Mn3WO6 [R-3], -1.5% uniaxial strain along [11-20], other dimensions held
functional: TASK
remark: not the ground state
largest local magnetic moment (spin contribution): 4.585 Bohr magnetons
experiment: unstrained Mn3WO6 (Ni3TeO6-type, R3): ordered moment = 4.4 μB (for Mn, 5 K, neutron powder diffraction)

UGeO₄ [I4₁/amd]
functional: PBEsol+U
largest local magnetic moment (spin contribution): 1.690 Bohr magnetons